{"compound": "K2NaVO4", "space_group": "Ccc2", "method": "r2SCAN", "volume [Å³ per atom]": 16.2}
{"compound": "PaCo2Si2", "space_group": "I4/mmm", "method": "PBE", "volume [Å³ per atom]": 14.8}
{"compound": "SmErCl6", "space_group": "P-6", "method": "r2SCAN", "volume [Å³ per atom]": 24.2}
{"compound": "tetragonal KVP", "space_group": "#129", "method": "r2SCAN", "volume [Å³ per atom]": 28.2}
{"compound": "LiLuTe2", "space_group": "P-3m1", "method": "r2SCAN", "volume [Å³ per atom]": 27.8}
{"compound": "orthorhombic CaMgSi", "space_group": "#62", "method": "r2SCAN", "volume [Å³ per atom]": 22.7, "measured": "volume = 22.68 Å³/atom (100 K, diffraction)"}
{"compound": "monoclinic BaLu2HfO6", "space_group": "#4", "method": "HSE06", "volume [Å³ per atom]": 13.8}
{"compound": "B2 YIr", "system": "ISPIN = 1", "method": "r2SCAN", "volume [Å³ per atom]": 19.9, "measured": "YIr (Pm-3m): volume = 19.65 Å³/atom (diffraction)"}
{"compound": "ZnMnO3", "space_group": "R3c", "method": "PBE", "volume [Å³ per atom]": 9.7}
{"compound": "triclinic Ca2FeAlO5", "space_group": "#1", "method": "r2SCAN", "volume [Å³ per atom]": 11.8}
{"compound": "tetragonal Ba2HfSnO6", "space_group": "#123", "method": "HSE06", "volume [Å³ per atom]": 14.3}
{"compound": "trigonal Li2Ti3Br8", "space_group": "#156", "method": "r2SCAN", "volume [Å³ per atom]": 24.0}
{"compound": "tetragonal Co2(PO4)F", "space_group": "#141", "method": "r²SCAN+U", "volume [Å³ per atom]": 11.4}
{"compound": "NaSnN", "space_group": "P63mc", "method": "HSEsol", "volume [Å³ per atom]": 17.0, "measured": "volume = 17.44 Å³/atom (220 K, diffraction)"}
{"compound": "LiLuPb", "space_group": "P63mc", "method": "r2SCAN", "volume [Å³ per atom]": 22.5}
{"compound": "TeClF5", "space_group": "Pmn21", "method": "r²SCAN+D4", "volume [Å³ per atom]": 18.4}
{"compound": "MnAs2", "space_group": "I212121", "method": "r2SCAN", "volume [Å³ per atom]": 22.4}
{"compound": "BaFe2O4", "space_group": "Ima2", "method": "r²SCAN+U", "volume [Å³ per atom]": 15.7, "measured": "BaFe2O4 (Cmc21): volume = 15.47 Å³/atom (diffraction)"}
{"compound": "monoclinic Cs2FeGeTe4", "space_group": "#5", "method": "r2SCAN", "volume [Å³ per atom]": 41.6}
{"compound": "tetragonal Li5TlO4", "space_group": "#121", "method": "r²SCANh", "volume [Å³ per atom]": 10.4, "measured": "Li5TlO4 (P42/nmc): volume = 10.34 Å³/atom (diffraction)"}
{"compound": "tetragonal Hg2PtF6", "space_group": "#139", "method": "HSE06", "volume [Å³ per atom]": 24.2}
{"compound": "AgFeF4", "space_group": "R3", "method": "r2SCAN", "volume [Å³ per atom]": 13.3}
{"compound": "tetragonal Mn2NiAuBi2", "space_group": "#115", "method": "r2SCAN", "volume [Å³ per atom]": 21.1}
{"compound": "hexagonal Sc3Zr2Pt3", "space_group": "#193", "method": "r2SCAN", "volume [Å³ per atom]": 19.7}